Relaxed structures from a DFT study of SiGe (F-43m) with Mg on 3.12% of the Si sites (7.3×10²⁰ cm⁻³); ordered alloy, periodic array of neutral dopants, at the undoped r2SCAN lattice

They can include metastable forms, forms that only their symmetry keeps from distorting, and reference structures, such as a clean host or a free molecule. Many lattices were held, and may come from another functional.

A doped cell (32 Ge, 1 Mg and 31 Si atoms), relaxed in r2SCAN on the undoped crystal's lattice:
64
Lattice="11.0936 0 0 0 11.0936 0 0 0 11.0936" pbc="T T T"
Ge -0.001 0.001 0.004
Ge 8.32 2.778 0.003
Ge 5.553 5.542 0.009
Ge 2.778 8.32 0
Si 1.388 1.392 1.389
Si 6.923 1.373 1.369
Si 4.147 4.146 1.373
Si 9.726 4.174 1.369
Si 1.391 6.931 1.389
Si 6.948 6.95 1.372
Si 4.168 9.709 1.386
Si 9.704 9.708 1.392
Ge 5.474 2.697 2.693
Ge 8.403 5.628 2.691
Ge 8.318 0.007 2.776
Ge 11.091 2.778 2.775
Ge 2.781 5.545 2.777
Ge 0.016 8.334 2.771
Ge 5.552 8.318 2.775
Ge 2.765 11.082 2.769
Si 4.15 1.376 4.145
Si 9.722 6.95 4.147
Si 9.725 1.373 4.171
Si 1.388 4.162 4.159
Mg 6.937 4.162 4.158
Si 4.148 6.95 4.172
Si 1.391 9.708 4.155
Si 6.935 9.71 4.16
Ge 5.554 0.011 5.542
Ge 2.783 2.781 5.541
Ge 11.086 5.542 5.542
Ge 2.761 8.336 5.546
Ge 8.32 8.318 5.543
Ge 0.022 11.081 5.544
Ge 8.403 2.698 5.62
Ge 5.474 5.631 5.621
Si 1.393 1.393 6.928
Si 6.952 1.377 6.945
Si 9.722 4.147 6.949
Si 4.151 4.178 6.943
Si 1.387 6.931 6.927
Si 6.924 6.951 6.948
Si 4.167 9.711 6.927
Si 9.709 9.71 6.927
Ge 2.778 0.003 8.317
Ge 0.017 2.773 8.333
Ge 5.554 2.78 8.311
Ge 8.319 5.545 8.315
Ge 2.764 5.551 8.331
Ge 0.001 8.32 8.317
Ge 5.548 8.336 8.333
Ge 8.326 11.083 8.331
Si 4.167 1.393 9.702
Si 9.707 1.391 9.707
Si 1.392 4.161 9.703
Si 6.935 4.162 9.706
Si 4.168 6.93 9.708
Si 9.706 6.932 9.705
Si 1.388 9.709 9.706
Si 6.939 9.708 9.703
Ge 2.762 2.773 11.078
Ge 0.019 5.549 11.076
Ge 8.324 8.336 11.079
Ge 5.55 11.081 11.073
